BaPb₅ (P6/mmm, hexagonal) by MACE-MPA-0 (machine-learned potential) -> volume 33.9 Å³/atom
PdSn3 (Cmce), +1% biaxial strain in the (001) plane by SevenNet-0 (machine-learned potential) -> volume 24.0 Å³/atom; vs expt.: unstrained PdSn3 (Cmce): volume = 22.45 Å³/atom (diffraction)
TaWSi (P6̄2m, hexagonal) by PBEsol -> computed band gap 0.00 eV
Mg₂LaTaO₆ (R3, rhombohedral) by HSEsol -> computed smallest direct gap 5.865 eV
Zn₄S₂SeTe (P3m1, trigonal) by PBEsol -> elastic Debye temperature 283.9 K
BClBrI (P2₁/m, monoclinic), (010) in-plane biaxial strain of -0.5% by PBE0 -> computed band gap 5.25 eV
NpF3 (P63/mmc) by PBEsol -> energy of formation -3.28 eV/atom
Sb₂Sc₂Se₃Te₃ (R3m, rhombohedral) by rev-vdW-DF2 (remark: doubtful: the gap is so narrow that the bands may be inverted) -> hole mass (harmonic mean over directions) 0.183 m_e